Computed values

GW (G₀W₀@PBE) gives YNbO4 in P2_1 (biaxially strained by -2% in the (001) plane) a calculated direct gap E_g,dir of 4.316 eV. Experimentally, unstrained YNbO4 (C2/c) has a band gap of 4.4 eV (transmittance).
PBE gives Ba2LaNbO6 in Fm-3m a calculated direct gap E_g,dir of 3.078 eV.
HSE06 predicts that a 2D sheet of WO2 has a calculated direct gap E_g,dir of 2.784 eV.
PBE0@PBE predicts that trigonal LiNbO3 has a calculated direct gap E_g,dir of 6.178 eV. Measurements on it find a smallest direct gap of 3.8 eV (single crystal, optical absorption).
LDA+U predicts that Pb2InTaO6 in Pmm2 has a calculated direct gap E_g,dir of 2.635 eV.
revTPSS predicts that HfSn2SiO8 in Cmmm (+3% biaxial strain parallel to (001), zero out-of-plane strain) has a calculated direct gap E_g,dir of 1.673 eV.
HSE06 predicts that ZnGeN2 in R3m has a calculated direct gap E_g,dir of 0.329 eV. Experimentally, ZnGeN2 (Pna21) has a band gap of 3.2 eV.
HSE06 gives MgGeN2 in R3m (biaxially strained by +2% in the (0001) plane) a calculated direct gap E_g,dir of 0.998 eV. Measurements on MgGeN2 (Pna21) find a band gap of 4.28 eV (film, optical transmittance).
r2SCAN+rVV10 predicts that YbMn2Sb2 in P-3m1 (remark: 4f levels left out; 4f moments left out) has a calculated direct gap E_g,dir of 1.088 eV.
HSE06 predicts that KLaHf2S6 in P4/mmm has a calculated direct gap E_g,dir of 1.559 eV.
PW91 gives a 2D sheet of ordered WS0.5Se1.5 a calculated direct gap E_g,dir of 1.693 eV.
LDA gives SnPtS2Se2 in P2/m a calculated direct gap E_g,dir of 0.488 eV.
HSE06@PBE gives SiO2 in Ima2 (biaxially strained by -0.8% in the (001) plane) a calculated direct gap E_g,dir of 7.698 eV. Measurements on unstrained SiO2 (P42/mnm) find an optical gap of 8.75 eV (single crystal, 290 K, optical absorption threshold).
HSE06@PBE gives ordered In0.5GaAl0.5O3 in R3 a calculated direct gap E_g,dir of 4.468 eV.
GW (G₀W₀@LDA) predicts that cubic BaTiO3 has a calculated direct gap E_g,dir of 3.289 eV. When BaTiO3 (Pm-3m) is measured, the band gap is 3.41 eV (thermal gap from high-temperature equilibrium conductivity (above 600 C), conductivity minimum vs PO2).
PBEsol+D3 predicts that KO3Br in R3m (biaxially strained by -3% in the (0001) plane) (remark: doubtful: it relaxed to a cell whose proportions differ from the given one's by over 8%) has a calculated direct gap E_g,dir of 2.723 eV.
HSE06 predicts that MgZnPI in P3m1 (biaxially strained by +1.6% in the (0001) plane) has a calculated direct gap E_g,dir of 1.665 eV.
GW (G₀W₀@PBEsol) predicts that ordered GaTe0.25Se0.25S0.5 in P3m1 has a calculated direct gap E_g,dir of 0.992 eV.
GFN1-xTB (tight binding) predicts that WS2 in P6_3/mmc (at 2 GPa) has a calculated direct gap E_g,dir of 2.166 eV. Measurements on WS2 (P63/mmc) at ambient pressure find a smallest direct gap of 1.97 eV (spectroscopic ellipsometry).
r²SCAN predicts that InAl2As3 in C222 (under uniaxial strain of +1.6% in the [010] direction, other dimensions fixed) has a calculated direct gap E_g,dir of 1.527 eV.
r2SCAN+rVV10 predicts that BiSb in R3m (remark: doubtful: the gap is so narrow that the bands may be crossed or inverted) has a calculated direct gap E_g,dir of 0.448 eV.
r2SCAN+D3(BJ) gives ordered Mg0.125Zn0.875O in Pm a calculated direct gap E_g,dir of 1.418 eV.
WC gives ordered Mg0.5Cd0.25Zn0.25O in Pm a calculated direct gap E_g,dir of 1.157 eV.
LDA gives a 2D sheet of InBCO a calculated direct gap E_g,dir of 0.721 eV.